Simulation summary

Compound	Symmetry	System	Method	Remark	Result	experimental value
TiO2	P3121	-0.5% uniaxial strain along [0001]	PBE	-	lattice constant a 5.764 Å; lattice constant c 6.288 Å; density 2.199 g/cm³; mean distance to the nearest neighbour 1.820 Å; shortest distance from O to its first shell of neighbours 1.820 Å; longest distance from O to its first shell of neighbours 1.820 Å	unstrained TiO2 (rutile, P42/mnm): density = 4.23 g/cm³ (from specific gravity)
TiAl₃N₄	Pm	-	PBE	-	magnetic moment 0.12 μB per atom	-
Al₂CS	P3m1	-	PBEsol	-	formation energy -0.44 eV per atom	-
ordered MoS₀.₅Se₁.₅	-	atomically thin sheet, +1.5% uniaxial strain along a shortest lattice vector	PBEsol	-	lattice constant a 3.283 Å; lattice constant b 5.579 Å; mean distance to the nearest neighbour 2.451 Å; height between the outermost atoms 3.365 Å; shortest distance from S to its first shell of neighbours 2.385 Å; longest distance from S to its first shell of neighbours 2.403 Å	-
Ta₂NbW₂C₅	C2/m	-1.5% uniaxial strain along [001]	r²SCAN	-	lattice constant a 10.41 Å; lattice constant b 3.139 Å; lattice constant c 7.550 Å; density 13.54 g/cm³; mean distance to the nearest neighbour 2.176 Å; shortest distance from W to its first shell of neighbours 2.142 Å	-
ordered Ge₀.₅Si₀.₅O₂	Cmmm	+2% biaxial strain in the (001) plane	HSE06@PBE	-	calculated smallest direct gap 4.785 eV	-
Ga2NP	P3m1	on the lattice of Al2NP	PET-OMat-S (machine-learned potential)	without LO-TO splitting	highest zone-center phonon 571 cm⁻¹	-
InBP2	R3m	-	LDA	-	density of states within about 0.2 eV of the Fermi level 0.098 states/eV per atom; shear modulus (Hill average) 44.28 GPa; Young's modulus (Hill average) 114.2 GPa; elastic constant C11 125.1 GPa; elastic constant C12 50.43 GPa; elastic constant C13 64.94 GPa	-
TaWO4	Cmmm	-	PBEsol	-	density of states within about 0.2 eV of the Fermi level 0.444 states/eV per atom	-
HfZr3O8	P-4m2	+1.2% uniaxial strain along [001]	PBE	-	lattice constant a 3.612 Å; lattice constant c 10.68 Å; density 6.916 g/cm³; mean distance to the nearest neighbour 2.072 Å; shortest distance from O to its first shell of neighbours 2.068 Å; longest distance from O to its first shell of neighbours 2.074 Å	-
rhombohedral Ba₂BiTaO₆	-	-0.8% biaxial strain in the (0001) plane	PBEsol	-	strain normal to the (0001) plane 0.873 %	-
BiSbI₆	-	atomically thin sheet, +1% uniaxial strain along a shortest lattice vector	LDA	-	hole mass (harmonic mean over directions) 1.403 m_e; energy relative to the unstrained cell 0.271 meV/atom; uniaxial stress, positive in tension 0.144 N/m	-
Zr5C2N3	R-3m	+2.4% biaxial strain in the (0001) plane, other dimensions held	PBEsol	-	density of states within about 0.2 eV of the Fermi level 0.255 states/eV per atom; energy relative to the unstrained cell 25.45 meV/atom; mean in-plane stress, positive in tension 13.34 GPa	-
Nb4CP3	Pmmm	-	PET-MAD-S 1.6 (machine-learned potential)	-	volume 15.1 Å³ per atom	-
Al₃PAs₂	P3m1	-	PBE+D3(BJ)	-	electron effective mass 0.32 electron masses	-
BZO	I4/mcm	-	PBE	-	calculated smallest direct gap 3.122 eV	BaZrO3 (cubic perovskite, Pm-3m): smallest direct gap = 4.86 eV (UV-visible transmittance)
Ti₂Fe₄SnC	P4/mmm	-	PET-OMat-S (machine-learned potential)	without LO-TO splitting	highest zone-center phonon 365 cm⁻¹	-
WMoTe4	P-6m2	-	PBE0@PBE	-	calculated smallest direct gap 2.103 eV	-
LaScSi	I4/mmm	-	PET-OMAD-S (machine-learned potential)	without LO-TO splitting	highest zone-center phonon 306 cm⁻¹	-
ScCu₂AlO₄	P-3m1	-	PBE	-	density 4.687 g/cm³; mean distance to the nearest neighbour 1.900 Å; lattice constant a 3.063 Å; lattice constant c 11.47 Å; mean distance from the Al site to its 6 nearest neighbours 1.994 Å	-
magnesium metasilicate	Ibam	-	PBE	-	electron effective mass 0.50 electron masses	-
ScGaO₃	R3c	-	MACE-MPA-0 (machine-learned potential)	-	volume 11.0 Å³ per atom	-
lithium manganese(III) oxide	R3m	-	PBE	not the ground state	density 4.039 g/cm³; mean distance to the nearest neighbour 2.060 Å; lattice constant a 2.958 Å; lattice constant c 15.28 Å; mean distance from the Mn site to its 6 nearest neighbours 2.040 Å	LiMnO2 (orthorhombic, Pmmn): density = 4.2 g/cm³
Hf₂TiN₃	Immm	-1.5% biaxial strain in the (010) plane	PET-MAD-S 1.6 (machine-learned potential)	-	volume 10.7 Å³ per atom	-
YScTa2O8	P2	+1.6% biaxial strain in the (001) plane, other dimensions held	GLLB-SC	doubtful	hole mass (harmonic mean over directions) 2.588 m_e	-
ordered ZnTe₀.₂₅Se₀.₅S₀.₂₅	P-42m	-	PBEsol	-	hole mass (harmonic mean over directions) 0.229 m_e; shear modulus (Hill average) 28.42 GPa; Young's modulus (Hill average) 74.21 GPa; elastic constant C11 87.59 GPa; elastic constant C12 51.53 GPa	-
ordered Hf₀.₇₅Ti₀.₂₅S₂	P-4m2	on the lattice of Hf3ZrS8	PBE	-	electron effective mass 0.23 electron masses	-
Cu₂InScO₄	P-3m1	-	PBE	without LO-TO splitting	highest zone-center phonon 699 cm⁻¹	-
SrMgTi2O6	I4mm	-	PBEsol	doubtful	hole mass (harmonic mean over directions) 1.418 m_e	-
silicon dioxide	C222₁	+2% uniaxial strain along [001]	r²SCAN	-	volume 15.3 Å³ per atom	unstrained SiO2 (C2221): volume = 15.08 Å³/atom (diffraction)
CuInF4	C2/m	-2.4% biaxial strain in the (001) plane	PBEsol	without LO-TO splitting	highest zone-center phonon 452 cm⁻¹	-
In₅AlN₆	R3	-2.4% biaxial strain in the (0001) plane	GFN1-xTB (tight binding)	-	energy relative to the unstrained cell 8.769 meV/atom; mean in-plane stress, positive in tension -3.646 GPa	-